{"compound": "nitronium nitrate (dinitrogen pentoxide)", "space_group": "P6_3/mmc", "system": "at p = 1 GPa", "method": "r²SCAN+D4", "V/N [Å³/atom]": 11, "expt.": "N2O5 (P63/mmc) at ambient pressure: volume 11.89 Å³/atom (diffraction)"}
{"compound": "Z phase (NbCrN)", "system": "(100) in-plane biaxial strain of +0.8%", "method": "revTPSS", "electronic density of states near the Fermi level (within about 0.2 eV) [states/eV per atom]": 0.371}
{"compound": "zinc bromide", "system": "two-dimensional crystal", "method": "MACE-MPA-0 (machine-learned potential)", "average in-plane Young's modulus of the sheet [N/m]": 17.80}
{"compound": "RbIF", "space_group": "I4/mmm", "method": "r²SCAN+rVV10", "V/N [Å³/atom]": 29}
{"compound": "RhCo5Ni4", "space_group": "P3m1", "system": "-0.75% biaxial strain in the (0001) plane", "method": "PBEsol", "net magnetization [μB/atom]": 1.1}
{"compound": "RhSbTe", "space_group": "Pmn2_1", "method": "r2SCAN", "E_form [eV/atom]": -0.6}
{"compound": "VMo2PtSe8", "space_group": "P2/m", "method": "rev-vdW-DF2", "V/N [Å³/atom]": 21}
{"compound": "sodium hexafluorochromate(III)", "space_group": "P-31c", "method": "PBEsol", "net magnetization [μB/atom]": 0.3}
{"compound": "MnSi2", "space_group": "Fm-3m", "method": "PET-OMat-S (machine-learned potential)", "K0 [GPa]": 133}
{"compound": "MgHg7O8", "space_group": "Cm", "method": "SevenNet-l3i5 (machine-learned potential)", "remark": "without LO-TO splitting", "highest phonon wavenumber at q = 0 (without LO–TO splitting) [cm-1]": 559}
{"compound": "ZrPo", "space_group": "P6_3/mmc", "system": "ε_[1-100] = +1%, uniaxial", "method": "PBEsol", "electronic density of states near the Fermi level (within about 0.2 eV) [states/eV per atom]": 0.334, "strain energy [meV per atom]": 0.584, "uniaxial stress σ (positive in tension) [GPa]": 0.844}
{"compound": "CaRhF6", "space_group": "R-3", "method": "PET-OMat-S (machine-learned potential)", "V/N [Å³/atom]": 16}
{"compound": "MnCo2Ni8", "space_group": "C2/m", "method": "vdW-DF-cx", "electronic density of states near the Fermi level (within about 0.4 eV) [states/eV per atom]": 1.291, "spin polarisation near the Fermi level [%]": -40.39, "largest local spin magnetic moment μ_spin [μB]": 3.044}
{"compound": "iron disilicide", "space_group": "I4/mmm", "method": "optB88-vdW", "calculated energy gap [eV]": 0.0, "expt.": "FeSi2 (Cmce): band gap 0.88 eV (thermal gap extrapolated to 0 K, intrinsic resistivity)"}
{"compound": "Sr2Ni4GeP3", "space_group": "Amm2", "method": "r2SCAN", "theoretical density [g/cc]": 5.642, "⟨dNN⟩ [Å]": 2.432, "cell length a [Å]": 5.582, "lattice constant b [Å]": 5.740, "c lattice constant [Å]": 10.57, "average of the 4 shortest interatomic distances from the Ni site [Å]": 2.264}
{"compound": "PuAl", "space_group": "P4/mmm", "method": "OFR2", "electronic density of states near the Fermi level (within about 0.4 eV) [states/eV per atom]": 1.857, "spin polarisation near the Fermi level [%]": 62.06, "largest local spin magnetic moment μ_spin [μB]": 5.229}